1. hexagonal PbMn4Sb3 (P6_3/mmc): r2SCAN theoretical bandgap energy 0.00 eV
2. orthorhombic CoMnSi (Pnma): r2SCAN+rVV10 magnetization M 1.31 μ_B/atom
3. triclinic Nb2Lu4O11 (P-1): PBE magnetization M 0.00 μ_B/atom
4. tetragonal Cs2N3Br (P4/mbm): r2SCAN+rVV10 theoretical E_g (direct) 4.43 eV
5. hexagonal Be2Ru (P-62m): PBE modulus of rigidity 125 GPa, Young's modulus (Y) 309 GPa
6. Eu2AgAlSn2 (P3m1): r2SCAN+rVV10 volume 25.4 Å3/atom
7. hexagonal Al3PdSc2 (P6_3/mmc): r2SCAN theoretical bandgap energy 0.00 eV
8. orthorhombic Ni4WV (Pmmm): r2SCAN magnetization M 0.00 μ_B/atom
9. tetragonal Cr2Na2CP2 (I4/mmm): r2SCAN+rVV10 theoretical bandgap energy 0.00 eV
10. InF (Fddd): r2SCAN+rVV10 density 5.24 g/cm^3, energy relative to the most stable decomposition products 143 meV/atom, cohesive energy per atom 3.52 eV per atom
11. orthorhombic Pd5Cu2O8 (Immm): r2SCAN volume 13.5 Å3/atom
12. monoclinic Cr5KSe8 (P2/m): r2SCAN (remark: the magnetic order is undecided) largest atom-resolved magnetic moment 3.01 μ_B, spontaneous magnetization 0.55 T, FM stabilisation energy against the most favourable competing order 0.0 meV per magnetic atom
13. ThCr2Si2-type Co2TlSe2: r2SCAN magnetization M 0.00 μ_B/atom
14. La2Co7 (R-3m), double counting: fixed, kelvin: 600: PBEsol+DMFT at 600 K with a fixed double counting percentage of magnetic-ion-derived states at the poorer edge of the DMFT gap E_g, reported as 0 if E_g is zero or set by a wide band 0.0 %
15. hexagonal ZnCaOS (P6_3mc): HSE06 theoretical E_g (direct) 3.96 eV, density 3.65 g/cm^3, energy relative to the most stable decomposition products 3 meV/atom; vs measured: band gap = 4.27 eV (powder, diffuse reflectance), density = 3.66 g/cm³ (hexagonal, calculated from lattice parameters)
16. Cs2FeVO5 (Ima2): r2SCAN+U magnetization M 0.00 μ_B/atom